HfTa3C4 (space group Cmmm), pH: 7
functional: a Pourbaix diagram (r2SCAN, with tabulated energies of ions and oxides)
Gibbs free energy relative to the stable Pourbaix phases at 1.23 V and pH 7: 6.52 eV/atom
atomic fraction lost to dissolution or gas evolution at pH 7 and 1.23 V (excluding O and H): 50 %
Pilling–Bedworth ratio for the O-containing solids formed at pH 7 and 1.23 V: 1.8

hexagonal Ni<sub>2</sub>Si, pH: 7
functional: a Pourbaix diagram (r2SCAN, with tabulated energies of ions and oxides)
Gibbs free energy relative to the stable Pourbaix phases at 1.23 V and pH 7: 4.16 eV/atom
atomic fraction lost to dissolution or gas evolution at pH 7 and 1.23 V (excluding O and H): 100 %
Pilling–Bedworth ratio for the O-containing solids formed at pH 7 and 1.23 V: 0.0

RbSn<sub>2</sub>Sb<sub>2</sub> (space group C2/m), pH: 7
functional: a Pourbaix diagram (r2SCAN+rVV10, with tabulated energies of ions and oxides)
Gibbs free energy relative to the stable Pourbaix phases at 1.23 V and pH 7: 4.58 eV/atom
atomic fraction lost to dissolution or gas evolution at pH 7 and 1.23 V (excluding O and H): 60 %
Pilling–Bedworth ratio for the O-containing solids formed at pH 7 and 1.23 V: 0.4

Pd3Ag5 (space group Cmmm), pH: 7
functional: a Pourbaix diagram (r2SCAN+rVV10, with tabulated energies of ions and oxides)
Gibbs free energy relative to the stable Pourbaix phases at 1.23 V and pH 7: 0.51 eV/atom
atomic fraction lost to dissolution or gas evolution at pH 7 and 1.23 V (excluding O and H): 62 %
Pilling–Bedworth ratio for the O-containing solids formed at pH 7 and 1.23 V: 0.6

CaNi2Ge2 (space group I4/mmm), pH: 7
functional: a Pourbaix diagram (r2SCAN, with tabulated energies of ions and oxides)
Gibbs free energy relative to the stable Pourbaix phases at 1.23 V and pH 7: 4.16 eV/atom
atomic fraction lost to dissolution or gas evolution at pH 7 and 1.23 V (excluding O and H): 100 %
Pilling–Bedworth ratio for the O-containing solids formed at pH 7 and 1.23 V: 0.0

kotulskite (PdTe), pH: 7
functional: a Pourbaix diagram (r2SCAN, with tabulated energies of ions and oxides)
Gibbs free energy relative to the stable Pourbaix phases at 1.23 V and pH 7: 1.97 eV/atom
atomic fraction lost to dissolution or gas evolution at pH 7 and 1.23 V (excluding O and H): 50 %
Pilling–Bedworth ratio for the O-containing solids formed at pH 7 and 1.23 V: 0.6

Sn<sub>2</sub>O<sub>3</sub> (space group R-3), pH: 7
functional: a Pourbaix diagram (r2SCAN, with tabulated energies of ions and oxides)
Gibbs free energy relative to the stable Pourbaix phases at 1.23 V and pH 7: 0.60 eV/atom
atomic fraction lost to dissolution or gas evolution at pH 7 and 1.23 V (excluding O and H): 0.00 %
Pilling–Bedworth ratio for the O-containing solids formed at pH 7 and 1.23 V: 0.8

Sc<sub>4</sub>CSb<sub>2</sub> (space group I4/mmm), pH: 7
functional: a Pourbaix diagram (r2SCAN, with tabulated energies of ions and oxides)
Gibbs free energy relative to the stable Pourbaix phases at 1.23 V and pH 7: 6.48 eV/atom
atomic fraction lost to dissolution or gas evolution at pH 7 and 1.23 V (excluding O and H): 14 %
Pilling–Bedworth ratio for the O-containing solids formed at pH 7 and 1.23 V: 1.3

Rh<sub>13</sub>Pt<sub>3</sub> (space group Amm2), pH: 7
functional: a Pourbaix diagram (r2SCAN, with tabulated energies of ions and oxides)
Gibbs free energy relative to the stable Pourbaix phases at 1.23 V and pH 7: 1.97 eV/atom
atomic fraction lost to dissolution or gas evolution at pH 7 and 1.23 V (excluding O and H): 0.00 %
Pilling–Bedworth ratio for the O-containing solids formed at pH 7 and 1.23 V: 2.2

Bi<sub>12</sub>WO<sub>20</sub> (space group I23), pH: 7
functional: a Pourbaix diagram (r2SCAN, with tabulated energies of ions and oxides)
Gibbs free energy relative to the stable Pourbaix phases at 1.23 V and pH 7: 0.13 eV/atom
atomic fraction lost to dissolution or gas evolution at pH 7 and 1.23 V (excluding O and H): 0.00 %
Pilling–Bedworth ratio for the O-containing solids formed at pH 7 and 1.23 V: 1.0

SrIrIn<sub>2</sub> (space group Cmcm), pH: 7
functional: a Pourbaix diagram (r2SCAN+rVV10, with tabulated energies of ions and oxides)
Gibbs free energy relative to the stable Pourbaix phases at 1.23 V and pH 7: 4.15 eV/atom
atomic fraction lost to dissolution or gas evolution at pH 7 and 1.23 V (excluding O and H): 25 %
Pilling–Bedworth ratio for the O-containing solids formed at pH 7 and 1.23 V: 1.6

TiWCu (space group P4/nmm), pH: 7
functional: a Pourbaix diagram (r2SCAN, with tabulated energies of ions and oxides)
Gibbs free energy relative to the stable Pourbaix phases at 1.23 V and pH 7: 6.13 eV/atom
atomic fraction lost to dissolution or gas evolution at pH 7 and 1.23 V (excluding O and H): 33 %
Pilling–Bedworth ratio for the O-containing solids formed at pH 7 and 1.23 V: 1.2

double perovskite Ba<sub>2</sub>InTaO<sub>6</sub>, pH: 7
functional: a Pourbaix diagram (r2SCAN+rVV10, with tabulated energies of ions and oxides)
Gibbs free energy relative to the stable Pourbaix phases at 1.23 V and pH 7: 0.17 eV/atom
atomic fraction lost to dissolution or gas evolution at pH 7 and 1.23 V (excluding O and H): 50 %
Pilling–Bedworth ratio for the O-containing solids formed at pH 7 and 1.23 V: 0.5

Ru<sub>2</sub>Al<sub>3</sub> (space group I4/mmm), pH: 7
functional: a Pourbaix diagram (r2SCAN, with tabulated energies of ions and oxides)
Gibbs free energy relative to the stable Pourbaix phases at 1.23 V and pH 7: 5.25 eV/atom
atomic fraction lost to dissolution or gas evolution at pH 7 and 1.23 V (excluding O and H): 0.00 %
Pilling–Bedworth ratio for the O-containing solids formed at pH 7 and 1.23 V: 3.0

Dy<sub>6</sub>Ni<sub>2</sub>Ga (space group Immm), pH: 7
functional: a Pourbaix diagram (r2SCAN, with tabulated energies of ions and oxides)
Gibbs free energy relative to the stable Pourbaix phases at 1.23 V and pH 7: 7.20 eV/atom
atomic fraction lost to dissolution or gas evolution at pH 7 and 1.23 V (excluding O and H): 83 %
Pilling–Bedworth ratio for the O-containing solids formed at pH 7 and 1.23 V: 0.2

CaAu<sub>3</sub>Si (space group P4/nmm), pH: 7
functional: a Pourbaix diagram (r2SCAN, with tabulated energies of ions and oxides)
Gibbs free energy relative to the stable Pourbaix phases at 1.23 V and pH 7: 2.79 eV/atom
atomic fraction lost to dissolution or gas evolution at pH 7 and 1.23 V (excluding O and H): 40 %
Pilling–Bedworth ratio for the O-containing solids formed at pH 7 and 1.23 V: 0.0

Pd<sub>2</sub>InTe (space group P2<sub>1</sub>/c), pH: 7
functional: a Pourbaix diagram (r2SCAN, with tabulated energies of ions and oxides)
Gibbs free energy relative to the stable Pourbaix phases at 1.23 V and pH 7: 2.09 eV/atom
atomic fraction lost to dissolution or gas evolution at pH 7 and 1.23 V (excluding O and H): 12 %
Pilling–Bedworth ratio for the O-containing solids formed at pH 7 and 1.23 V: 1.3

NdMgGa (space group P-62m), pH: 7
functional: a Pourbaix diagram (r2SCAN, with tabulated energies of ions and oxides)
Gibbs free energy relative to the stable Pourbaix phases at 1.23 V and pH 7: 6.65 eV/atom
atomic fraction lost to dissolution or gas evolution at pH 7 and 1.23 V (excluding O and H): 67 %
Pilling–Bedworth ratio for the O-containing solids formed at pH 7 and 1.23 V: 0.4